Computed values

| formula | symmetry | system | theory | remark | result | measured |
|---|---|---|---|---|---|---|
| CsVBr₃ | P6₃/mmc, #194 | -1.5% biaxial strain in the (0001) plane | GGA-PBEsol | - | largest atomic spin magnetic moment 2.481 μ_B; E_strain 1.879 meV/atom; mean in-plane stress (negative in compression) -0.612 GPa | unstrained CsVBr3 (CsNiCl3 type, P63/mmc): ordered moment = 1.8 μB (for V, extrapolated to 0 K, neutron diffraction) |
| Ga7P2As5 | R3m | - | PET-OMat-S (machine-learned potential) | - | B0 64 GPa | - |
| Mo₂Re₂ZnAl | Cm, #8 | - | PET-OMAD-S (machine-learned potential) | - | Hill shear modulus 83.41 GPa; modulus of elasticity (Hill average) 221.9 GPa; Poisson's ratio (Voigt–Reuss–Hill average) 0.330; longitudinal wave speed cL in a polycrystal 5.125 km s⁻¹; S-wave velocity of the polycrystalline material 2.580 km s⁻¹; Debye temperature ΘD from the average sound velocity 353.2 K | - |
| VTiC₂ | P4/mmm, #123 | - | PET-MAD-S 1.6 (machine-learned potential) | without LO-TO splitting | highest optical phonon frequency at Γ 655 cm⁻¹ | - |
| GeSn₆C | Pm, #6 | - | MACE-MPA-0 (machine-learned potential) | - | Hill shear modulus 13.63 GPa; modulus of elasticity (Hill average) 36.70 GPa | - |
| SnGeS₄ | - | two-dimensional crystal, +1% uniaxial strain in its plane, at right angles to a shortest lattice vector | MS2 | - | calculated minimum direct band gap 1.543 eV | - |
| Hf₃Ni₂Si₃ | Cmcm, #63 | -3% biaxial strain in the (001) plane | GGA-PBEsol | - | N(E) within ~0.4 eV of EF 0.518 states/eV per atom; E_strain 32.39 meV/atom; mean in-plane stress (negative in compression) -11.59 GPa | - |
| Al₂NP | R3m, #160 | -0.75% biaxial strain in the (0001) plane | CHGNet 0.3.0 (machine-learned potential) | doubtful: it relaxed to a cell whose proportions differ from the given one's by over 8% | mean atomic volume 15.0 Å3/atom | - |
| fcc copper | - | - | r²SCAN | - | mean atomic volume 11.6 Å3/atom | volume = 11.81 Å³/atom (diffraction) |
| Fe₂Au₃Ni₃ | Pmmm, #47 | - | PET-OMat-S (machine-learned potential) | - | B0 162 GPa | - |
| CuSbF4 | Cmmm | at 4 GPa | GGA-PBEsol | doubtful | unit-cell edge length b 6.733 Å; cell parameter along the c axis 3.650 Å; distance from copper to the closest atom in its first coordination shell 2.017 Å; longest center-to-vertex distance in the Cu coordination polyhedron 2.231 Å | - |
| SnGeSeTe | Pm, #6 | at 1 GPa | DFT-LDA | doubtful: the gap is so narrow that the bands may be crossed or inverted | calculated minimum direct band gap 0.474 eV | - |
| Sr₂TiMnO₆ | P4/mmm, #123 | - | r²SCAN | not the ground state | largest atomic spin magnetic moment 2.727 μ_B | - |
| LaZr₃Si₄ | Pm, #6 | - | r²SCAN | - | ΔEf -0.80 eV atom⁻¹ | - |
| zinc-blende boron nitride | - | - | DFT-LDA | - | calculated minimum direct band gap 8.727 eV | BN (hexagonal (h-BN), P63/mmc): smallest direct gap = 6.45 eV (film, doped, 300 K, photocurrent excitation spectroscopy) |
| alpha-calcium fluoride | - | - | GGA-PBE | - | static dielectric constant κ 8.4 | static permittivity = 6.85 (audio frequency) |
| TiWCN | P3, #143 | at 5 GPa | PET-OMat-S (machine-learned potential) | - | mean atomic volume 10.7 Å3/atom | - |
| Mo2CoS4 | C2/m | - | GGA-PBEsol | - | calculated band-gap energy 0.00 eV | - |
| GaAl3P2Sb2 | P-4m2 | - | GGA-PBE | doubtful | average ε∞ 11.79; long-wavelength refractive index n∞ averaged over polarisation directions 3.434 | - |
| strontium titanate | P4mm, #99 | - | GGA-PBE | - | average ε∞ 6.063; long-wavelength refractive index n∞ averaged over polarisation directions 2.462; signed birefringence (nε − nω) -0.029 | SrTiO3 (Pm-3m): refractive index = 2.49 (average index, visible); SrTiO3 (perovskite, Pm-3m): electronic permittivity = 5.2; SrTiO3 (phase not stated): size of the birefringence = 0.0024 (single crystal, fully 18O-substituted, approximate low-temperature maximum, under 1.40 kV/cm along [110], rotating analyzer) |
| rock-salt strontium selenide | Fm-3m, #225 | - | PET-OMAD-S (machine-learned potential) | - | mean atomic volume 29.7 Å3/atom | volume = 30.23 Å³/atom (diffraction) |
| scandium aluminate perovskite | - | -0.75% biaxial strain in the (010) plane | PET-OMat-S (machine-learned potential) | - | E_strain 1.350 meV/atom; mean in-plane stress (negative in compression) -3.068 GPa | - |
| CdCl2 | - | sheet | r²SCAN | - | ionization energy 8.39 eV | - |
| ScInAlN3 | P3m1 | - | MACE-MPA-0 (machine-learned potential) | - | mean atomic volume 11.0 Å3/atom | - |